Computed values

| Crystal | Symmetry | Case | lab value | Functional | Remark | Result |
|---|---|---|---|---|---|---|
| KLiO | Cmce, orthorhombic | +0.75% shear strain between [100] and [010] | - | DFT (r2SCAN) | - | ΔE vs. the undeformed cell 0.009 meV per atom; shear stress 0.040 GPa |
| GaAl3N3P | Cm, monoclinic | - | - | DFT (LDA) | - | volume 12.5 Å³ per atom |
| Pt3Au2Cu | P-3m1 | - | - | hybrid DFT (HSE06) | without LO-TO splitting | top zone-centre optical mode 231 cm⁻¹ |
| BaLu2ZnSe5 | I4/mcm | - | - | DFT (PBEsol) | - | bulk modulus B 62 GPa |
| MgSiAs2 | Cm, monoclinic | - | MgSiAs2 (I-42d): optical gap 1.83 eV (at an unstated temperature) | B3PW91 | - | calculated lowest direct band-gap energy E_dir 1.165 eV |
| Al4AsSb3 | P-4m2, tetragonal | -1% uniaxial strain along [100] | - | DFT (r2SCAN) | - | ΔE vs. the undeformed cell 0.810 meV per atom; tension-positive uniaxial stress -0.941 GPa |
| Zn4AsPN6 | Cm, monoclinic | +2% biaxial strain in the (010) plane | - | PBEsol+D3(BJ) | - | volume 11.0 Å³ per atom |
| MgBi2Te4 | R-3m | +3.6% shear strain between [0001] and [1-100] | - | r2SCAN+D3(BJ) | - | calculated lowest direct band-gap energy E_dir 1.019 eV |
| CoCuCrS4 | P222 | - | - | N12-SX | - | net magnetization 0.29 μB/atom |
| Ag2Cu3 | R-3m | - | - | DFT (PBEsol) | without LO-TO splitting | top zone-centre optical mode 301 cm⁻¹ |
| Ti2Cr | Cmcm, orthorhombic | -2.4% uniaxial strain along [010] | - | DFT (r2SCAN) | - | calculated band gap 0.00 eV |
| L12 PtCu3 | - | - | - | r2SCAN+rVV10 | - | N(E) within ~0.4 eV of EF 0.438 states/eV per atom |
| InGa4As5 | I-4m2 | - | - | DFT (r2SCAN) | without LO-TO splitting | top zone-centre optical mode 274 cm⁻¹ |
| SrAg2P2 | I4/mmm, tetragonal | - | - | SevenNet-0 (machine-learned potential) | - | enthalpy of formation -0.51 eV/atom |
| Ti2Au4Ni2B | I4/mmm, tetragonal | - | - | DFT (PBEsol) | - | lowest optical-branch frequency at the BZ center (negative for an imaginary mode) -60.52 cm⁻¹ |
| CrSi2 | Fddd, orthorhombic | +3% biaxial strain in the (001) plane, other dimensions held | unstrained CrSi2 (P6422): highest zone-centre phonon 456 cm⁻¹ (single crystal, 295 K, circularly polarised Raman) | GAM | without LO-TO splitting | top zone-centre optical mode 546 cm⁻¹ |
| Ti2TaNi | P4/mmm | - | - | PET-OMat-S (machine-learned potential) | without LO-TO splitting | top zone-centre optical mode 255 cm⁻¹ |
| YC | Cmcm, orthorhombic | on the lattice of YB | - | r2SCAN+SOC | without LO-TO splitting | top zone-centre optical mode 492 cm⁻¹ |
| NbZr2C | Cmcm, orthorhombic | +3% biaxial strain in the (010) plane | - | DFT (PBEsol) | without LO-TO splitting | top zone-centre optical mode 474 cm⁻¹ |
| BaBi2ZrO6 | R-3 | at 1.5 GPa | - | hybrid DFT (HSE06) | - | calculated lowest direct band-gap energy E_dir 3.999 eV |
| Ga2Al3P4As | Imm2, orthorhombic | -1.2% biaxial strain in the (010) plane | - | DFT (r2SCAN) | - | lowest optical-branch frequency at the BZ center (negative for an imaginary mode) 81.44 cm⁻¹; average ε∞ 8.251; long-wavelength index of refraction (isotropic average) 2.873 |
| Ti3Al3Si2C4 | P-3m1, trigonal | - | - | DFT (PBEsol) | without LO-TO splitting | top zone-centre optical mode 713 cm⁻¹ |
| Al6BSb7 | R3m, rhombohedral | - | - | DFT (r2SCAN) | - | enthalpy of formation -0.10 eV/atom |
| MgLa2SnO6 | R-3, rhombohedral | +2.4% uniaxial strain along [0001] | - | r2SCAN+D3(BJ)-ATM | - | lowest optical-branch frequency at the BZ center (negative for an imaginary mode) -55.36 cm⁻¹; average ε∞ 4.266; long-wavelength index of refraction (isotropic average) 2.065; birefringence (ne − no) -0.069 |
| InAlS3 | C2/m, monoclinic | - | - | DD-RSH-CAM | - | calculated band gap 2.84 eV |
| HgZn2SSe2 | Cm | - | - | MGGAC | - | me* 0.15 mₑ |
| RuIr7 | Fm-3m, cubic | - | - | SCAN | - | calculated band gap 0.00 eV |
| In3GaP3As | Cm, monoclinic | -2.4% biaxial strain in the (001) plane | - | GW (G0W0@r2SCAN) | - | calculated band gap 1.16 eV |
| Pb4O2SBr2 | C2/m, monoclinic | - | - | rSCAN | - | harmonic average of the effective mass of holes over crystal directions 1.454 mₑ |
| KNa2CuO2 | I4/mmm, tetragonal | - | - | LC-ωPBE | - | calculated lowest direct band-gap energy E_dir 9.017 eV |
| NbAu2 | Immm, orthorhombic | - | - | DFT (r2SCAN) | - | calculated density 15.62 g cm⁻³; mean nearest-neighbour (NN) spacing 2.826 Å; a 2.916 Å; b-axis lattice constant 4.167 Å; c 8.516 Å; mean bond length between the Au site and its 12 nearest neighbours 2.902 Å |
| BeZn2CdTe4 | Pm, monoclinic | - | - | DFT (PBEsol) | - | enthalpy of formation -0.36 eV/atom |